Simulation summary

Q: What does r²SCAN+D3(BJ)-ATM give for Hf₂CS in R3m?
A: The E_form is -1.6 eV atom⁻¹.

Q: What does HSE06 hybrid DFT give for chalcopyrite BeGeAs₂?
A: The E_form is -0.3 eV atom⁻¹.

Task: estimate the HSE06 hybrid DFT result for NaAg₂Bi₃ZrS₈ in C2/m.
Answer: E_form -0.7 eV atom⁻¹

Q: What does PBEsol+D3(BJ) give for Ga₄Al₄As₆BiSb in Pm (remark: doubtful: it includes the strain energy of another functional's geometry)?
A: The E_form is -0.2 eV atom⁻¹.

Task: estimate the r2SCAN meta-GGA result for Ba2Sr8Mg in C2/m.
Answer: E_form 0.0 eV atom⁻¹

Q: What does DFT (PBEsol) give for W₃PN₂ in P6̄2c?
A: The E_form is -0.1 eV atom⁻¹.

Task: estimate the rev-vdW-DF2 result for YSiO in R3̄m (remark: doubtful: it includes the strain energy of another functional's geometry).
Answer: E_form -2.3 eV atom⁻¹

Q: What does SevenNet-0 (machine-learned potential) give for the cadmium mercury zinc telluride CdHg₂Zn₂Te₅ in R3m?
A: The E_form is -0.4 eV atom⁻¹.

Task: estimate the WC result for the copper indium titanium selenide Cu₃InTiSe₄ in P4̄3m (remark: doubtful: it includes the strain energy of another functional's geometry).
Answer: E_form -0.4 eV atom⁻¹

In the lab, Si2N2O (Cmc21) shows a formation enthalpy of -888 kJ/mol (powder, 298.15 K, Knudsen-cell mass spectrometry).
Q: What does DFT-LDA give for sinoite (Si₂N₂O)?
A: The E_form is -2.0 eV atom⁻¹.

Q: What does HSE06 hybrid DFT give for intermetallic WNi₁₂Zn₃ in P4/mmm?
A: The E_form is -0.1 eV atom⁻¹.

Task: estimate the HSE06 hybrid DFT result for intermetallic La₃Zn₂Sn₂ in Immm (remark: doubtful: it includes the strain energy of another functional's geometry).
Answer: E_form -0.7 eV atom⁻¹

Task: estimate the HSE06 hybrid DFT result for In4GaTe4Se in Imm2 (remark: doubtful: it includes the strain energy of another functional's geometry).
Answer: E_form -0.3 eV atom⁻¹

Task: estimate the r2SCAN meta-GGA result for monoclinic LaTaO₄.
Answer: E_form -3.5 eV atom⁻¹

Q: What does WC give for the barium palladium selenide BaPdSe₂ in Cmcm?
A: The E_form is -1.2 eV atom⁻¹.

Q: What does r2SCAN meta-GGA give for the lead fluoride PbF₃ in Fm3̄m?
A: The E_form is -2.3 eV atom⁻¹.

Q: What does r²SCAN+D3(BJ) give for the tungsten aluminum nitride WAlN₂ in P3m1?
A: The E_form is -0.9 eV atom⁻¹.

Q: What does vdW-DF3-opt2 give for intermetallic BaRh₂Zn₂ in I4/mmm (remark: doubtful: it includes the strain energy of another functional's geometry)?
A: The E_form is -0.3 eV atom⁻¹.

Task: estimate the PET-OMAD-S (machine-learned potential) result for intermetallic Ti₄NbGa₃ in I4/mmm.
Answer: E_form -0.4 eV atom⁻¹

Q: What does r2SCAN meta-GGA give for intermetallic Mo₈Co₅Ir₃ in Fmm2?
A: The E_form is 0.0 eV atom⁻¹.

Task: estimate the AM05 result for the copper nickel vanadium oxide CuNi₃V₄O₁₄ in P1 (remark: doubtful: it includes the strain energy of another functional's geometry).
Answer: E_form -1.8 eV atom⁻¹

Q: What does PET-MAD-S 1.6 (machine-learned potential) give for the hafnium silver sulfide Hf₂AgS₄ in Fd3̄m?
A: The E_form is -1.5 eV atom⁻¹.

Task: estimate the r²SCAN+D4 result for Li₂Cd₂In₂Te₅Se in P1.
Answer: E_form -0.7 eV atom⁻¹

Q: What does PET-OMAD-S (machine-learned potential) give for the magnesium cadmium zinc sulfide Mg₂CdZnS₄ in Cm?
A: The E_form is -1.1 eV atom⁻¹.

Q: What does DFT (PBEsol) give for La2Co3Ir in R-3m?
A: The E_form is -0.2 eV atom⁻¹.

Task: estimate the r2SCAN meta-GGA result for MgCo2B2 in I4/mmm.
Answer: E_form -0.3 eV atom⁻¹

Q: What does r2SCAN meta-GGA give for intermetallic Pt₃Ag in R3̄m?
A: The E_form is 0.0 eV atom⁻¹.

Task: estimate the SCAN+rVV10 result for Cd₂OSe in I4̄2d.
Answer: E_form -0.9 eV atom⁻¹

Q: What does MACE-MPA-0 (machine-learned potential) give for ordered Cs₀.₅Li₀.₅I in P4/nmm?
A: The E_form is -1.5 eV atom⁻¹.

Q: What does vdW-DF2 give for intermetallic Nb₃Al₈ in C2/m (remark: doubtful: it includes the strain energy of another functional's geometry)?
A: The E_form is -0.3 eV atom⁻¹.

Task: estimate the DFT (PBEsol) result for intermetallic Mn₂FeCo₇ in P1.
Answer: E_form 0.1 eV atom⁻¹

Q: What does PET-OMat-S (machine-learned potential) give for intermetallic MnSn in P6/mmm?
A: The E_form is 0.0 eV atom⁻¹.